{"formula": "triclinic ordered In0.125Ga0.375Al0.5Sb0.5As0.5", "sg": "P1, #1", "xc": "PET-OMAD-S (machine-learned potential)", "cell volume per atom [Å3/atom]": 26.4}
{"formula": "cubic MgCr5Se8", "sg": "F-43m, #216", "xc": "SevenNet-0 (machine-learned potential)", "cell volume per atom [Å3/atom]": 21.9}
{"formula": "triclinic Cu3AgSi2Se6", "sg": "P1, #1", "xc": "PET-OMat-S (machine-learned potential)", "cell volume per atom [Å3/atom]": 22.3}
{"formula": "cubic CaH2", "sg": "Fm-3m, #225", "observed": "CaH2 (Pnma): volume 12.25 Å³/atom (150 K, diffraction)", "xc": "SevenNet-l3i5 (machine-learned potential)", "cell volume per atom [Å3/atom]": 13.3}
{"formula": "hexagonal Ta2NbVN4", "sg": "P-6m2, #187", "xc": "SevenNet-0 (machine-learned potential)", "cell volume per atom [Å3/atom]": 10.6}
{"formula": "tetragonal Ba2Mg2As2O", "sg": "I4/mmm, #139", "xc": "HSE06", "cell volume per atom [Å3/atom]": 23.6}
{"formula": "Hf2ZrNbN3", "sg": "R3m", "xc": "r2SCAN+rVV10+SOC", "cell volume per atom [Å3/atom]": 13.0}
{"formula": "monoclinic Ag2AuSn4", "sg": "C2/m, #12", "xc": "PET-MAD-S 1.6 (machine-learned potential)", "cell volume per atom [Å3/atom]": 24.1}
{"formula": "cubic Ta3TiMn8Al4", "sg": "Pm-3m, #221", "xc": "PBEsol", "cell volume per atom [Å3/atom]": 12.9}
{"formula": "orthorhombic Fr3KBrCl3", "sg": "Amm2, #38", "xc": "r2SCAN", "cell volume per atom [Å3/atom]": 43.4}
{"formula": "triclinic AuCuAgIn4", "sg": "P1, #1", "xc": "PBEsol", "cell volume per atom [Å3/atom]": 20.8}
{"formula": "orthorhombic MgHfAs", "sg": "Fmmm, #69", "xc": "r2SCAN", "cell volume per atom [Å3/atom]": 20.0}
{"formula": "Ta5WCo4", "sg": "P4/mmm", "xc": "SevenNet-l3i5 (machine-learned potential)", "cell volume per atom [Å3/atom]": 15.0}
{"formula": "orthorhombic LaCoIr", "sg": "Imma, #74", "xc": "r2SCAN+rVV10", "cell volume per atom [Å3/atom]": 17.2}
{"formula": "Sn2CdTeS2", "sg": "Cmcm", "xc": "PBEsol", "cell volume per atom [Å3/atom]": 25.4}
{"formula": "tetragonal BaNi2SnSb", "sg": "P4/nmm, #129", "xc": "PET-OMat-S (machine-learned potential)", "cell volume per atom [Å3/atom]": 22.2}
{"formula": "monoclinic AsP3", "sg": "Cm, #8", "xc": "rVV10", "cell volume per atom [Å3/atom]": 22.5}
{"formula": "rhombohedral SrAl", "sg": "R-3m, #166", "xc": "r2SCAN", "cell volume per atom [Å3/atom]": 37.2}
{"formula": "orthorhombic SrZnO2", "sg": "Pnma, #62", "observed": "volume 13.90 Å³/atom (diffraction)", "xc": "PET-MAD-S 1.6 (machine-learned potential)", "cell volume per atom [Å3/atom]": 13.7}
{"formula": "tetragonal BaSr4Zn", "sg": "P4/mmm, #123", "xc": "PET-OMAD-S (machine-learned potential)", "cell volume per atom [Å3/atom]": 44.3}
{"formula": "monoclinic FeCoPt2Ni3", "sg": "P2/m, #10", "xc": "PBEsol", "cell volume per atom [Å3/atom]": 12.2}
{"formula": "La2NSeF", "sg": "C2/m", "xc": "r2SCAN", "cell volume per atom [Å3/atom]": 22.1}
{"formula": "GaAl5", "sg": "P-6m2", "xc": "PET-OMAD-S (machine-learned potential)", "cell volume per atom [Å3/atom]": 16.4}
{"formula": "SnGe5Se3S3", "sg": "Cm", "xc": "PET-OMat-S (machine-learned potential)", "cell volume per atom [Å3/atom]": 23.3}